Compound	Space group	Case	Functional	Remark	Result	experiment
hexagonal TaBiC2	P63mc, No. 186	-	r2SCAN+D3(BJ)	-	reciprocal of the direction-averaged inverse hole effective mass 0.472 m0	-
tetragonal rutile stannic oxide	-	(001)-plane biaxial strain: -1%	MACE-MPA-0+D3(BJ) (machine-learned potential)	-	V/N 12.2 Å³/atom	unstrained SnO2 (P42/mnm): volume = 11.91 Å³/atom (diffraction)
trigonal Ge2Al2Te5	P-3m1, No. 164	-	LDA	-	Hill shear modulus 20.20 GPa; Hill-averaged Young's modulus 51.96 GPa; elastic stiffness constant C11 91.89 GPa; elastic stiffness constant C12 32.11 GPa; elastic stiffness constant C13 22.15 GPa; elastic stiffness constant C33 48.94 GPa	-
hexagonal Ge2Bi2Te5	P-3m1	-	HSE06@PBE	-	calculated electronic band gap 0.97 eV	-
Y2ScAlO6	P4/mmm	-	GGA-PBEsol	-	Debye temperature from elastic constants 692.3 K	-
monoclinic FeLi4Te3O12	P2, No. 3	-	r²SCAN	-	maximum site-projected spin moment 4.130 μB	-
cubic PZO	Pm-3m, No. 221	-	HSE06@PBE	-	calculated smallest direct gap 3.478 eV	-
monoclinic NiNaSe2	C2/c, No. 15	-	WC	-	electronic density of states near the Fermi level (within about 0.2 eV) 0.670 states/eV per atom	-
trigonal ordered MoS0.25Se1.75	P3m1, No. 156	-	PBE+D3(BJ)	-	me* 0.59 m0	-
orthorhombic Ge2N2O	Cmc21, No. 36	-	GGA-PBEsol	-	me* 0.32 m0	-
Pt2AgCu	Fm-3m	-	EAM (force field)	-	lowest optical phonon frequency at Γ (imaginary shown as negative) 105.9 cm-1	-
2H-germanium	-	-	GGA-PBEsol	-	cell length a 4.006 angstrom; c-axis length 6.604 angstrom; crystal density 5.255 g/cc; mean NN distance 2.457 angstrom	Ge (P63/mmc): a = 3.986, c = 6.577 Å (nanostructure, synchrotron X-ray diffraction); Ge (diamond, Fd-3m): density = 5.32 g/cm³ (298 K)
orthorhombic lithium manganese orthosilicate	Fmm2, No. 42	(100)-plane biaxial strain: -0.5%	GGA-PBE	-	maximum site-projected spin moment 4.744 μB	-
fcc lanthanum trihydride	-	[110] axis strained uniaxially by +1%	GGA-PBE	-	E_strained − E_unstrained 0.172 meV per atom; uniaxial tensile stress (negative in compression) 0.572 GPa	-
wurtzite AlN	P63mc	+1.5% biaxial strain in the (0001) plane	GGA-PBE	-	(0001) out-of-plane strain -0.852 %	-
diamond (carbon)	-	-	GGA-PBE	without LO-TO splitting	highest phonon wavenumber at q = 0 (without LO–TO splitting) 1291 cm-1	highest zone-centre phonon = 1332 cm⁻¹ (diamond, single crystal, Raman)
monoclinic ordered RbKSe1.5S1.5	Cm, No. 8	-	GGA-PBE	-	transverse acoustic velocity vT in polycrystalline form 1.578 km s⁻¹; Debye temperature from elastic constants 164.0 K	-
orthorhombic IrTiSi	Pnma, No. 62	[010] axis strained uniaxially by +3.6%	SevenNet-0 (machine-learned potential)	-	E_strained − E_unstrained 3.937 meV per atom; uniaxial tensile stress (negative in compression) 2.591 GPa	-
orthorhombic boron thiophosphate	I222, No. 23	(001)-plane biaxial strain: +1.2%	CHGNet 0.3.0+D3(BJ) (machine-learned potential)	doubtful: it relaxed to a cell whose proportions differ from the given one's by over 8%	V/N 20.0 Å³/atom	unstrained BPS4 (I222): volume = 22.15 Å³/atom (diffraction)
gamma-Ge3N4	Fd-3m	+2% uniaxial strain along [110]	GGA-PBE	-	V/N 10.4 Å³/atom	-
In2B4N3P3	Amm2	-	PBE+D3(BJ)	-	crystal density 3.731 g/cc; mean NN distance 1.698 angstrom; cell length a 6.671 angstrom; b 3.182 angstrom; c-axis length 17.10 angstrom; mean distance between the In site and its first-shell neighbors 2.061 angstrom	-
tetragonal NbZrN2	P4/mmm, No. 123	(001)-plane biaxial strain: +1.2%	PW91	-	calculated electronic band gap 0.00 eV	-
W3GeSi5	Cm	-	PET-OMAD-S (machine-learned potential)	-	Hill shear modulus 163.3 GPa; Hill-averaged Young's modulus 389.0 GPa; VRH Poisson's ratio 0.191; aggregate compressional wave velocity VP 6.429 km s⁻¹; transverse acoustic velocity vT in polycrystalline form 3.972 km s⁻¹; Debye temperature from elastic constants 546.0 K	-
hexagonal ordered W0.5Mo0.5SSe	P-6m2, No. 187	[1-100] axis strained uniaxially by -0.75%	LDA	-	calculated smallest direct gap 1.273 eV	W0.5Mo0.5SSe (alloy, P63/mmc): optical gap = 1.74 eV (nanostructure, UV-Vis absorbance)